DFT results

Task: estimate the AM05 result for HgBa₂B₂O₆ (No. 166).
Answer: computed smallest direct gap 1.656 eV

Q: What does HSE03 give for lanthanum lutetium aluminum oxide (La₂LuAlO₆) (No. 6)?
A: The computed band gap is 4.54 eV.

Task: estimate the DFT (LDA) result for indium gallium aluminum nitride (In₂Ga₂AlN₅) (No. 160).
Answer: density 7.585 g/cm³, mean distance to the nearest neighbour 2.146 Å, lattice constant a 3.059 Å, lattice constant c 37.78 Å and mean distance from the In site to its 6 nearest neighbours 2.256 Å

Q: What does SevenNet-0 (machine-learned potential) give for Mo (No. 194) (pressure: 6 GPa)?
A: The volume is 15.7 Å³ per atom.
In the lab, Mo (Im-3m) at ambient pressure shows a volume of 15.58 Å³/atom (diffraction).

Q: What does PBE+D3(BJ) give for ordered InSe₀.₇₅S₀.₂₅ (No. 8) (ε_biax = +1.5% in the (100) plane)?
A: The lattice constant a is 16.47 Å, the lattice constant b is 4.059 Å, the lattice constant c is 7.027 Å, the density is 5.200 g/cm³, the mean distance to the nearest neighbour is 2.628 Å and the shortest distance from Se to its first shell of neighbours is 2.663 Å.

Task: estimate the rSCAN result for LaRhGe3 (I4mm) (remark: doubtful: it includes the strain energy of another functional's geometry).
Answer: energy of formation -0.79 eV per atom

Q: What does DFT-PBEsol give for rubidium copper scandium nitride (RbCuScN₂) (No. 115)?
A: The net moment is 0.00 μB per atom.

Q: What does DFT (r2SCAN) give for zirconium niobium tantalum silicide (ZrNb₂TaSi₈) (No. 21) (+3.6% (001) biaxial strain, out-of-plane dimension fixed)?
A: The density of states within about 0.4 eV of the Fermi level is 0.308 states/eV per atom, the energy relative to the unstrained cell is 54.67 meV/atom and the mean in-plane stress, positive in tension is 14.81 GPa.